Calculated properties

With r²SCAN+rVV10, we obtain for trigonal WMo₃SeTe₇ [P3m1] ((0001) biaxial strain, ε_∥ = +1.5%, ε_⊥ = 0) an average distance from each atom to its closest neighbor of 2.702 Å, a smallest first-neighbour distance of tellurium of 2.724 Å and a first-shell Te bond distance (max.) of 2.735 Å. Calculations on rhombohedral Fe₃GaBi [R3̄m] ((0001)-plane biaxial strain: +1.6%) with GGA-PBE yield a volume per atom of 15.8 Å³ per atom. Calculations on monoclinic Al₆PAs₅ [Pm] ((001)-plane biaxial strain: -1.5%) with GFN1-xTB (tight binding) yield a volume per atom of 21.2 Å³ per atom. With rev-vdW-DF2, we obtain for AlBN2 [P-3m1] a calculated band gap of 2.00 eV. Calculations on trigonal MgCdNF [P3m1] ((0001)-plane biaxial strain: +1.5%) with PET-OMat-S (machine-learned potential) yield a wavenumber of the lowest-lying optical phonon at the Brillouin zone centre (negative if imaginary) of 76.08 cm-1. Calculations on PtCoB2 [P21/m] (on the lattice of FeCoB2) with GGA-PBE yield a density of electronic states g(E) within roughly 0.2 eV on either side of the Fermi level of 0.523 states/eV per atom. Calculations on monoclinic TaW₃ [P2/m] with SevenNet-0 (machine-learned potential) yield a Hill-averaged shear modulus G_H of 45.52 GPa, a VRH-averaged elastic modulus E of 129.6 GPa, a polycrystalline Poisson's ratio ν (Hill average) of 0.423, an aggregate compressional wave velocity V_P of 4.327 km s⁻¹, a transverse acoustic velocity v_T in polycrystalline form of 1.578 km s⁻¹ and an elastic Debye temperature θ_D of 209.0 K. With GFN1-xTB (tight binding), we obtain for trigonal SiGe₁₅ [P3m1] ((0001)-plane biaxial strain: +1%) a volume per atom of 24.6 Å³ per atom. With GGA-PBE, we obtain for a two-dimensional structure of indium monosulfide (uniaxial ΔL/L_0 = +1.5% along the in-plane direction orthogonal to a shortest lattice vector) (remark: without LO-TO splitting) a top zone-centre optical mode of 275 cm-1. With r²SCAN, we obtain for cubic TaMo₃C₄ [Pm3̄m] a bulk elastic modulus of 344 GPa. Calculations on monoclinic yttrium niobate [P2₁] (under uniaxial strain of +2.25% in the [001] direction, other dimensions fixed) with GGA-PBE yield a calculated minimum vertical band gap of 3.047 eV. As measured, unstrained YNbO4 (monoclinic fergusonite, C2/c) has a band gap of 4.55 eV (powder, UV-vis diffuse reflectance). With GGA-PBEsol, we obtain for trigonal PtCuSn₂ [P3̄m1] a density of electronic states g(E) within roughly 0.2 eV on either side of the Fermi level of 0.364 states/eV per atom and a Fermi velocity averaged over the Fermi surface of 9.166 10⁵ m/s.